- Pd5AgZn4 in P4/mmm, (110) surface, 8.2 Å film: HSE06 hybrid DFT computed band gap 0.00 eV
- Ti2V2Ir in I4/mmm, (110) slab, film 8.6 angstroms in thickness: mBEEF computed band gap 0.00 eV
- Sc2RhZn in P4/mmm, (110) slab, film 6.8 angstroms in thickness: r2SCAN meta-GGA computed band gap 0.00 eV
- FeCo5 in P4/mmm, (110) slab, film 3.5 angstroms in thickness: HSE06 hybrid DFT computed band gap 0.00 eV
- Sc2Hf3N4 in P-3m1: SG4 computed band gap 0.00 eV
- Mg6AuGa in I4/mmm, (100) slab, film 9.8 angstroms in thickness: HSE06 hybrid DFT computed band gap 0.00 eV
- In5P2As3 in I-4m2: GGA-PBEsol computed band gap 0.00 eV [experiment: In5P2As3 (alloy, F-43m): band gap 0.79 eV (film, 77 K, photoluminescence)]
- Sn4BiAsP in P21/m: HSE06 hybrid DFT computed band gap 0.00 eV
- B2 CaPd: LDA (VWN) computed band gap 0.00 eV
- PtNiGe2 in P21/m, (010) slab, film 3.6 angstroms in thickness: HSE06 hybrid DFT computed band gap 0.00 eV
- Ag2GaAl6 in C2/m, (100) slab, film 12.7 angstroms in thickness: WC computed band gap 0.00 eV
- CaNi4Sn6 in I-42m, (001) slab, film 14.0 angstroms in thickness: r2SCAN meta-GGA computed band gap 0.00 eV
- Pb4CdS3Se2 in R3m: HSE06 hybrid DFT computed band gap 0.98 eV
- Y3Cu4Si2 in C2/m: GGA-PBEsol computed band gap 0.00 eV
- NiAl2 in I4/mmm, (100) surface, 6.0 Å film: HSE03 computed band gap 0.00 eV
- Hg2SnSiAs4 in I-4, (100) slab, film 6.0 angstroms in thickness: HSE06 hybrid DFT computed band gap 1.54 eV